orthorhombic-I hafnium dioxide, (100) in-plane biaxial strain of -0.8% / SevenNet-0 (machine-learned potential) / volume 11.5 Å³/atom; vs experiment: unstrained HfO2 (Pbca): volume 11.04 Å³/atom (diffraction)
Hf₅CN₄ [I4/mmm, #139], ε = -4.5% along [110], all other strain components zero / PBE / density of states within about 0.2 eV of the Fermi level 0.261 states/eV per atom / energy relative to the unstrained cell 52.86 meV/atom / uniaxial stress, positive in tension -34.68 GPa